Calculated properties

Formula, Symmetry, System, Method, Remark, Result, measured
chalcopyrite InCuSe2, "I-42d, #122", -, mBJ, -, calculated band-gap energy 0.4 eV, "band gap 1.04 eV (chalcopyrite, 300 K)"
AgRu3, Pm-3m, -, PW91, -, calculated band-gap energy 0.0 eV, -
rhombohedral Li2Na2OSe, "R-3m, #166", -, HSE06@PBE, -, calculated lowest direct bandgap 2.185 eV, -
orthorhombic AlB2As3, "Fmm2, #42", -, rev-vdW-DF2, -, ΔHf 0.4 eV per atom, -
zinc-blende InAs, -, (110) plane strained biaxially by +2%, GFN1-xTB (tight binding), without LO-TO splitting, highest phonon wavenumber at q = 0 (without LO–TO splitting) 221 cm-1, unstrained InAs (F-43m): highest zone-centre phonon 216.3 cm⁻¹ (Raman line scan)
tetragonal Cu6Ca2P5, "I4/mmm, #139", (001) plane strained biaxially by +1%, AM05, -, D(E) averaged from about 0.4 eV below to about 0.4 eV above EF 0.206 states/eV per atom, -
hexagonal ordered In0.5Ga0.5S, "P-6m2, #187", (0001) plane strained biaxially by +2%, PBE+D3(BJ), -, mh* (harmonic average over directions) 0.278 m_0; ΔE vs. the undeformed cell 5.719 meV atom⁻¹; mean in-plane stress σ∥ (positive = tensile) 2.009 GPa, -
SnC8Si, P1, P1 order with 80% unlike pairs, PET-OMat-S (machine-learned potential), -, mean atomic volume 8 Å³/atom, -
cubic GeSe, -, -, DFT (PBEsol), -, compression modulus 65 GPa, GeSe (Pnma): bulk modulus 37.9 GPa
trigonal Ga2CS, "P3m1, #156", (10-10) plane strained biaxially by +3.6%, DFT (PBEsol), doubtful, average nearest-neighbour interatomic distance 2.101 Å; smallest first-neighbour distance of gallium 1.999 Å; longest Ga–X distance (X = first-shell neighbor) 2.081 Å; strain component in the direction normal to (10-10) -1.545 %, -
rock-salt MgSe, -, -, r2SCAN meta-GGA, -, average electron effective mass 0.30 m_0, -
hexagonal Mg2PBr, "P-6m2, #187", -, DFT (PBEsol), -, mean atomic volume 24 Å³/atom, -
VWO5, Pnma, -, r2SCAN meta-GGA, -, magnetic moment 0.1 μB per atom, -
double perovskite ReSr2LiO6, "Fm-3m, #225", uniaxial strain ∥ [111]: +2%, DFT (PBEsol), -, ΔE vs. the undeformed cell 2.452 meV atom⁻¹; uniaxial stress (tension positive) 3.242 GPa, -
orthorhombic ordered Zr0.25Ti0.75O2, "C222, #21", (010) plane strained biaxially by +2.4%, DFT (PBE), -, ΔE vs. the undeformed cell 11.07 meV atom⁻¹; mean in-plane stress σ∥ (positive = tensile) 5.990 GPa, -
half-Heusler ScPtSb, F-43m, -, PBE0, -, calculated band-gap energy 1.7 eV, -
rhombohedral HfFe2ZnO6, "R3, #146", applied [0001]–[11-20] shear of +1.5%, DFT (PBE), -, ΔE vs. the undeformed cell 0.333 meV atom⁻¹; shear stress 0.613 GPa, -
orthorhombic ordered Si0.5Ge0.25Sn0.25, "Pmm2, #25", -, r2SCAN meta-GGA, -, calculated band-gap energy 0.3 eV, -
orthorhombic Ni3Pd, "Cmmm, #65", -, PW91, -, lowest zone-center optical phonon frequency (negative if imaginary) 67.20 cm-1, -
Mg3ZnSi2O8, R-3m, +1.6% biaxial strain in the (0001) plane, DFT (PBE), -, unit-cell parameter a 5.896 Å; unit-cell parameter c 13.91 Å; density 3.837 g/cc; average nearest-neighbour interatomic distance 1.805 Å; smallest first-neighbour distance of silicon 1.682 Å; longest Si–X distance (X = first-shell neighbor) 1.689 Å, -
rhombohedral FeBiO3, -, (0001) plane strained biaxially by +1.5%, PW91, -, magnetic moment 0.0 μB per atom, "FeBiO3 (perovskite): saturation moment per atom 0.01 μB (in a saturating field, 5 K, weak ferromagnetism of canted antiferromagnet, epitaxial film, SQUID magnetometry)"
rhombohedral ordered Mg0.5Cd0.5Te, "R3m, #160", -, DFT (PBEsol), -, calculated band-gap energy 1.3 eV, -
cubic TlY3P4, "Pm-3m, #221", -, DFT (PBEsol), -, D(E) averaged from about 0.2 eV below to about 0.2 eV above EF 0.247 states/eV per atom, -
Ni3VTe8, -, isolated sheet, DFT-LDA, not the ground state, magnetic moment 0.0 μB per atom, -